Computed values

crystal	symmetry	case	theory	remark	theoretical band gap [eV]	measured
Al5CoW	P4/mmm	-	HSE06	-	0.0	-
PbSe	P2_1/m	under an applied pressure of 1.5 GPa	PBEsol	doubtful: the gap is so narrow that the bands may be crossed or inverted	0.0	PbSe (Fm-3m) at ambient pressure: band gap = 0.26 eV (295 K, optical absorption edge)
Cs2CdZn2O4	C2/m	-	DD-RSH-CAM	-	4.0	-
Al2ScYN4	P4mm	-	HSE06	-	1.3	-
NiCu2Ir2	R-3m	in the unit cell of Ir2Cu2Pd	HSE06	-	0.0	-
SnInRbBr6	P312	-	HSE03	-	2.7	-
CdMg5S2Se4	P1	-	LDA	-	2.1	-
CsYHgBr6	P312	at 1 GPa	r2SCAN	-	2.5	-
CsCl2	C2/m	-	r2SCAN	-	2.7	-
SnSiC	P-3m1	-3% uniaxial strain along [1-100]	SOGGA	-	0.0	-
Pb2VI6	C2/m	-	N12	-	1.1	-
ZnCu2SiTe4	I-4	-	GW (G₀W₀@r²SCAN)	-	1.1	ZnCu2SiTe4 (stannite, I-42m): band gap = 1.47 eV (300 K, direct)